We ran G₀W₀@r2SCAN on rhombohedral perovskite CuLaO3 (start: r²SCAN) and found that its r2SCAN+G0W0 band gap is 1.13 eV, its minimum direct quasiparticle gap within a single spin channel (G_0W_0, r²SCAN starting point) is 1.65 eV, its spin splitting of the conduction band edge (r2SCAN+G0W0) is 0.00 eV and its valence band edge spin splitting (G0W0 on r2SCAN) is 0.00 eV.
We ran G₀W₀@r2SCAN on FeCaRb2F6 (Immm) (start: r²SCAN) and found that its r2SCAN+G0W0 band gap is 4.92 eV, its minimum direct quasiparticle gap within a single spin channel (G_0W_0, r²SCAN starting point) is 5.21 eV, its spin splitting of the conduction band edge (r2SCAN+G0W0) is 0.18 eV and its valence band edge spin splitting (G0W0 on r2SCAN) is 2.21 eV.
When SrCaFe2O4 (I-42m) (start: r²SCAN) is calculated with G₀W₀@r2SCAN, the r2SCAN+G0W0 band gap is 1.48 eV, the minimum direct quasiparticle gap within a single spin channel (G_0W_0, r²SCAN starting point) is 1.73 eV, the spin splitting of the conduction band edge (r2SCAN+G0W0) is 0.00 eV and the valence band edge spin splitting (G0W0 on r2SCAN) is 0.00 eV.
When Tc2CoCaO6 (R3) (start: r²SCAN) is calculated with G₀W₀@r2SCAN, the r2SCAN+G0W0 band gap is 1.76 eV, the minimum direct quasiparticle gap within a single spin channel (G_0W_0, r²SCAN starting point) is 2.01 eV, the spin splitting of the conduction band edge (r2SCAN+G0W0) is 0.28 eV and the valence band edge spin splitting (G0W0 on r2SCAN) is 0.08 eV.
We ran G₀W₀@r2SCAN on FeMnK2F6 (Immm) (start: r²SCAN) and found that its r2SCAN+G0W0 band gap is 4.34 eV, its minimum direct quasiparticle gap within a single spin channel (G_0W_0, r²SCAN starting point) is 4.37 eV, its spin splitting of the conduction band edge (r2SCAN+G0W0) is 0.07 eV and its valence band edge spin splitting (G0W0 on r2SCAN) is 2.29 eV.
When KNaNi2O4 (C2/m) (start: r²SCAN) is calculated with G₀W₀@r2SCAN, the r2SCAN+G0W0 band gap is 1.16 eV, the minimum direct quasiparticle gap within a single spin channel (G_0W_0, r²SCAN starting point) is 1.42 eV, the spin splitting of the conduction band edge (r2SCAN+G0W0) is 0.00 eV and the valence band edge spin splitting (G0W0 on r2SCAN) is 0.00 eV.
When rosiaite-type MnSb2O6 (start: r²SCAN) is calculated with G₀W₀@r2SCAN, the r2SCAN+G0W0 band gap is 3.26 eV, the minimum direct quasiparticle gap within a single spin channel (G_0W_0, r²SCAN starting point) is 3.26 eV, the spin splitting of the conduction band edge (r2SCAN+G0W0) is 0.00 eV and the valence band edge spin splitting (G0W0 on r2SCAN) is 0.00 eV. In the lab, MnSb2O6 (P321) shows a band gap of 1.78 eV (nanostructure, photoacoustic spectroscopy).
We ran G₀W₀@r2SCAN on VRh2CrO6 (R3) (start: r²SCAN) and found that its r2SCAN+G0W0 band gap is 1.25 eV, its minimum direct quasiparticle gap within a single spin channel (G_0W_0, r²SCAN starting point) is 1.28 eV, its spin splitting of the conduction band edge (r2SCAN+G0W0) is 0.19 eV and its valence band edge spin splitting (G0W0 on r2SCAN) is 1.12 eV.